DFT results

* Sr2CaMgSi2 [P21/m]: HSE06 theoretical smallest direct gap 0.42 eV
* orthorhombic Tl2Cu2GeTe4 [Fmm2]: HSEsol theoretical smallest direct gap 0.70 eV, ρ_calc 7.73 g/cm^3, formation energy ΔEcp relative to the most competing phases -5 meV per atom
* C3S2Cl4 [Cmcm]: r2SCAN+rVV10 theoretical smallest direct gap 1.61 eV
* triclinic LiHgMoO4 [P-1]: HSE06 theoretical smallest direct gap 3.68 eV
* tetragonal ZrP2S6 [P42/m]: r²SCAN theoretical smallest direct gap 2.23 eV
* hexagonal La3AgSiS7 [P63]: HSE06 theoretical smallest direct gap 2.93 eV, ρ_calc 4.68 g/cm^3, formation energy ΔEcp relative to the most competing phases -30 meV per atom
* tetragonal Tl2Cu3GaSe4 [P42/mcm]: HSE06 theoretical smallest direct gap 0.93 eV
* monoclinic Ag3P11 [Cm]: HSE06 theoretical smallest direct gap 1.86 eV
* orthorhombic K3Ba(C2)(CN)3 [Amm2]: HSE06 theoretical smallest direct gap 4.02 eV
* LiCoF4 [I41md]: r²SCAN theoretical smallest direct gap 0.99 eV
* monoclinic Bi2O2S [C2/m]: r2SCAN+rVV10 theoretical smallest direct gap 2.02 eV
* triclinic Sn2P2S6 [P1]: r2SCAN+rVV10 theoretical smallest direct gap 2.29 eV
* monoclinic Li8Sb2O8(O2) [Pc]: HSE06 theoretical smallest direct gap 3.79 eV
* monoclinic Co2PtO5 [C2/c]: r2SCAN+U theoretical smallest direct gap 0.97 eV
* tetragonal CsSi [I-4]: r2SCAN+rVV10 theoretical smallest direct gap 1.48 eV
* cubic Na3Bi: HSE06 theoretical smallest direct gap 0.13 eV; vs observed: Na3Bi (monolayer (single triple layer), (001) oriented, P63/mmc): band gap 0.44 eV (monolayer, film, 5 K, scanning tunnelling spectroscopy)
* tetragonal Fe2V4O13 [P-4]: r2SCAN+U theoretical smallest direct gap 2.87 eV
* rhombohedral Pb2TiO3(CO3) [R-3]: HSE06 theoretical smallest direct gap 1.86 eV
* bronze-phase TiO2: PBE theoretical smallest direct gap 2.94 eV; vs observed: TiO2 (anatase, I41/amd): smallest direct gap 3.5 eV
* TeOF2 [P21]: HSE06 theoretical smallest direct gap 5.79 eV
* monoclinic Y2MnFeO6 [P21/c]: r2SCAN+U theoretical smallest direct gap 1.28 eV
* inverse perovskite Ba3SiO: r2SCAN+rVV10 theoretical smallest direct gap 0.44 eV
* monoclinic Li3TaO4 [P2/c]: HSE06 theoretical smallest direct gap 6.15 eV; vs observed: Li3TaO4 (alloy, Fm-3m): smallest direct gap 4.95 eV (diffuse reflectance)
* NaNbO3 [R3c]: HSE06 theoretical smallest direct gap 4.30 eV; vs observed: NaNbO3 (Pbcm): smallest direct gap 4.45 eV (295 K, spectroscopic ellipsometry)
* tetragonal RbInTe2 [I4/mcm]: HSE06 theoretical smallest direct gap 2.17 eV
* tetragonal Cu2WS4 [I-42m]: PBE theoretical smallest direct gap 1.88 eV
* triclinic Lu2Hf6O15 [P1]: r2SCANh theoretical smallest direct gap 5.98 eV, theoretical band gap with SOC 5.91 eV, ρ_calc 10.33 g/cm^3, formation energy ΔEcp relative to the most competing phases 16 meV per atom
* orthorhombic RbRaBr3 [Pnma]: HSE06 theoretical smallest direct gap 5.27 eV
* cubic MgWO4 [F-43m]: HSE06 theoretical smallest direct gap 6.65 eV, ρ_calc 2.89 g/cm^3, formation energy ΔEcp relative to the most competing phases 15 meV per atom; vs observed: MgWO4 (P2/c): density 6.89 g/cm³; MgWO4 (wolframite, P2/c): band gap 4.06 eV (direct, optical absorption)
* KAlSe2 [C2/c]: HSEsol theoretical smallest direct gap 3.55 eV, ρ_calc 3.36 g/cm^3, formation energy ΔEcp relative to the most competing phases -101 meV per atom
* monoclinic LaAlN2 [P21/c]: HSE06 theoretical smallest direct gap 3.72 eV
* tetragonal RbLiMnTe2 [I-4m2]: HSE06 theoretical smallest direct gap 3.07 eV